| formula | space group | case | method | remark | calculated band gap [eV] | experimental value |
|---|---|---|---|---|---|---|
| cubic Mn<sub>3</sub>SnC | #221 | +2% biaxial strain in the (001) plane | PBE | - | 0.00 | unstrained Mn3SnC (Pm-3m): band gap = 0 eV (a metal, no gap) |
| tetragonal LuAgOSe | #109 | - | TPSS | - | 0.72 | - |
| monoclinic Al<sub>7</sub>Ga<sub>2</sub>P<sub>3</sub>As<sub>6</sub> | #8 | -4.5% uniaxial strain along [100], other dimensions held | HSE06@PBE | - | 1.58 | - |
| LiCl | P63mc | - | HSE06@PBE | - | 7.29 | LiCl (Fm-3m): band gap = 9.5 eV (approximate, exciton absorption not clearly separated, optical absorption) |
| monoclinic ordered CdS<sub>0.75</sub>Se<sub>0.25</sub> | #8 | - | PBE+D3(BJ) | - | 0.96 | - |
| C | Fd-3m | +2% biaxial strain in the (001) plane | GW (G₀W₀@PBE) | - | 4.81 | unstrained C (diamond, Fd-3m): band gap = 5.6 eV |
| Ba2ZrPbO6 | P4/mmm | - | HSE06@PBE | - | 3.25 | - |
| Li2ScTaS4 | P2/m | +3% uniaxial strain along [010] | PBE | - | 0.00 | - |
| rock-salt LaSb | Fm-3m | -1% biaxial strain in the (001) plane | vdW-DF2 | - | 0.00 | unstrained LaSb (NaCl type, Fm-3m): band gap = 0 eV (a metal, no gap) |
| tetragonal CoRuSi<sub>2</sub> | #99 | at 9 GPa | PBEsol | - | 0.00 | - |
| cubic barium aluminum tantalate (Ba<sub>2</sub>AlTaO<sub>6</sub>) | #225 | started as R-3 | HSE06@PBE | - | 5.48 | - |
| Cs2CO3 | P63/mcm | - | rSCAN | - | 3.76 | - |
| tetragonal ordered Hf<sub>0.75</sub>Zr<sub>0.25</sub>O<sub>2</sub> | #123 | - | r²SCAN | - | 4.01 | - |
| ZrO2 | Pca21 | - | PBEsol | - | 3.85 | ZrO2 (phase not stated): band gap = 5.8 eV (indirect) |
| cubic Ba<sub>3</sub>AsSb | #221 | - | PBEsol | doubtful: the gap is so narrow that the bands may be crossed or inverted | 0.11 | - |
| anhydrite (calcium sulfate) | - | -0.8% biaxial strain in the (001) plane | HSE06@PBE | - | 8.17 | - |
| trigonal mercury telluride (HgTe) | #154 | -2.25% uniaxial strain along [1-100] | PBEsol | - | 0.29 | unstrained HgTe (F-43m): band gap = 0.0 eV (300 K) |
| orthorhombic HgZn<sub>3</sub>S<sub>2</sub>Se<sub>2</sub> | #25 | - | r2SCAN+D3(BJ) | - | 1.13 | - |
| TiAl | Pm-3m | on the lattice of ScAl | PBE | - | 0.00 | unstrained TiAl (phase not stated): band gap = 0 eV (metallic, no gap) |
| orthorhombic Hf<sub>3</sub>Si<sub>3</sub>P<sub>8</sub> | #44 | - | r²SCAN | - | 0.00 | - |
| ordered HfS<sub>1.5</sub>Se<sub>0.5</sub> | - | 2D slab | HSE06@PBE | - | 1.80 | - |
| monoclinic Si<sub>2</sub>GeN<sub>4</sub> | #11 | - | LAK | - | 4.43 | - |
| rutile titanium dioxide | - | -0.75% biaxial strain in the (001) plane | GW (G₀W₀@PBE) | - | 3.18 | unstrained TiO2 (rutile, P42/mnm): band gap = 3.0 eV |
| rhombohedral NaSn<sub>2</sub>As<sub>2</sub> | #166 | -1.2% uniaxial strain along [1-100] | r²SCAN | - | 0.00 | unstrained NaSn2As2 (R-3m): band gap = 0 eV (a metal, no gap) |